Computed values

formula & space group & functional & remark & calculated band gap [eV] & lab value \\
\hline
NiBiTeO$_{6}$ & P-31c & r²SCAN+U & - & 0.00 & - \\
SnB$_{2}$O$_{3}$F$_{2}$ & P31m & DFT (r2SCAN) & - & 4.98 & band gap 5.1 eV (powder, UV-vis reflectance) \\
ZnSmPO & R-3m & DFT (r2SCAN) & 4f levels left out & 1.50 & - \\
ordered GeTe$_{0.25}$Se$_{0.75}$ & Pmn2$_{1}$ & r²SCAN+rVV10 & - & 0.67 & - \\